Computed values

Crystal; Symmetry; System; Method; Mean atomic volume [Å3/atom]; lab value
WNbCuAl5; P4/mmm; -; SevenNet-l3i5 (machine-learned potential); 15.1; -
tetragonal BaTaAsO2; P4/mmm; -; r2SCAN; 18.0; -
trigonal InGaN2; P3m1; under uniaxial strain of +0.5% in the [0001] direction; PBEsol; 13.4; -
palmierite-type Ba3Nb2O8; -; -; PBEsol; 17.1; volume 17.29 Å³/atom (diffraction)
B4AlSbAs4; Cm; -; CHGNet 0.3.0 (machine-learned potential); 16.6; -
tetragonal In2GaAlSb4; P-4m2; under uniaxial strain of +3% in the [001] direction; PBEsol; 32.0; -
tetragonal TiRu2Al; P4/mmm; under uniaxial strain of +1% in the [001] direction; PBE; 14.3; -
orthorhombic RuNiGe2; Pmn2_1; under 5 GPa; CHGNet 0.3.0 (machine-learned potential); 14.0; -